Simulation summary

According to r²SCAN, Au substituting for Cd in CdZnSi2P4 (space group I-4) (1 in 5) has a computed widest DOS gap near the Fermi level E_F of 1.222 eV and a computed highest occupied to lowest unoccupied eigenvalue gap of 0.000 eV.
When undoped ZnCN2 (I-42d) is measured, the band gap is 4.32 eV (indirect gap). According to HSE06, a neutral F interstitial in ZnCN2 (space group R-3m) (32-atom cell) (remark: doubtful: a hybrid seldom loses a moment, so this one has probably kept a false state from its start) has a computed widest DOS gap near the Fermi level E_F of 2.776 eV, a computed highest occupied to lowest unoccupied eigenvalue gap of 0.000 eV, a cell spin magnetic moment of 0.000 μ_B and a maximum site-projected spin moment of 0.000 μ_B.